{"compound": "Na2Pb2Cl3I3", "space_group": "P-4m2, no. 115", "method": "PBEsol+D3(BJ)", "harmonic average of the effective mass of holes over crystal directions [m_0]": 0.637}
{"compound": "FeNiO2", "space_group": "C2/m", "system": "-0.75% uniaxial strain along [010]", "method": "DFT-PBEsol", "maximum distance from Ni to its first-shell neighbors [Å]": 2.097, "mean transverse strain ε_trans [%]": 0.258}
{"compound": "2H graphite (C)", "measured": "volume 8.82 Å³/atom (diffraction)", "method": "r2SCAN+rVV10", "cell volume per atom [A^3/atom]": 8.7}
{"compound": "GeMo3C3Sn", "space_group": "P3m1, no. 156", "system": "5 GPa", "method": "PET-OMat-S (machine-learned potential)", "cell volume per atom [A^3/atom]": 15.0}
{"compound": "CuAu-I GaAlAs2", "method": "DFT (LDA)", "a-axis lattice constant [Å]": 3.984, "c-axis length [Å]": 5.622, "mass per unit volume [g/cm3]": 4.587, "average nearest-neighbour interatomic distance [Å]": 2.437}
{"compound": "face-centered cubic Au", "measured": "C44 42 GPa (fcc, 298 K), Poisson's ratio 0.422 (polycrystal, 291 K, worked), longitudinal speed of sound 3.24 km/s (approximate), transverse speed of sound 1.19 km/s (polycrystal), Debye temperature 170 K (fcc)", "method": "DFT-PBE", "c44 [GPa]": 29.68, "ν_VRH": 0.432, "longitudinal wave velocity of the polycrystalline aggregate [km/s]": 3.090, "transverse wave speed cT in a polycrystalline solid [km/s]": 1.066, "Debye temperature from elastic wave velocities [K]": 138.1}
{"compound": "CaAl2Si2 (calcium aluminum silicide)", "space_group": "P-3m1, no. 164", "system": "+3% biaxial strain in (0001), no Poisson relaxation", "method": "DFT-PBEsol", "DOS within ~0.2 eV of EF [states/eV per atom]": 0.174, "strain energy per atom [meV/atom]": 19.93, "mean biaxial stress (tension positive) [GPa]": 4.788}
{"compound": "tetragonal CaTiO3", "space_group": "I4/mcm, no. 140", "method": "rigid-ion Morse (force field)", "relative energy E_rel (reference: Cmcm structure) [meV/atom]": 5.35}
{"compound": "Mg4SnSiO8", "space_group": "F-43m, no. 216", "method": "rigid-ion Morse (force field)", "longitudinal wave velocity of the polycrystalline aggregate [km/s]": 7.429, "transverse wave speed cT in a polycrystalline solid [km/s]": 3.749, "Debye temperature from elastic wave velocities [K]": 566.6}
{"compound": "Sr2MgWO6 (strontium magnesium tungsten oxide)", "space_group": "P4/mbm, no. 127", "method": "DFT (r2SCAN)", "remark": "doubtful: it includes the strain energy of another functional's geometry", "ΔE relative to the I4/m configuration [meV/atom]": 198.2}
{"compound": "Cu4SiCO6", "space_group": "C2", "method": "DFT-PBE", "computed Eg [eV]": 1.51}
{"compound": "MgSn3O4 (magnesium tin oxide)", "space_group": "Pm, no. 6", "method": "PW91", "electron band mass [m_0]": 0.93}
{"compound": "NaTa3O8 (sodium tantalum oxide)", "space_group": "Pmmn, no. 59", "system": "uniaxial strain ∥ [010]: -2.4%", "method": "DFT-PBEsol", "strain energy per atom [meV/atom]": 3.185, "axial stress under uniaxial loading (tensile positive) [GPa]": -2.861}
{"compound": "AlInGa2O6", "space_group": "P-3m1", "method": "DFT (r2SCAN)", "remark": "doubtful: it includes the strain energy of another functional's geometry", "E_f [eV atom⁻¹]": -2.17}
{"compound": "NbCrSi (niobium chromium silicide)", "space_group": "P-62m, no. 189", "method": "DFT-PBEsol", "cell volume per atom [A^3/atom]": 13.7}
{"compound": "rock-salt ScN", "space_group": "Fm-3m, no. 225", "system": "lattice fixed to that of HfN", "measured": "ScN (Fm-3m): highest zone-centre phonon 340.7 cm⁻¹ (film, spectroscopic ellipsometry)", "method": "SevenNet-l3i5 (machine-learned potential)", "remark": "without LO-TO splitting", "highest Γ-point phonon frequency [cm⁻¹]": 294}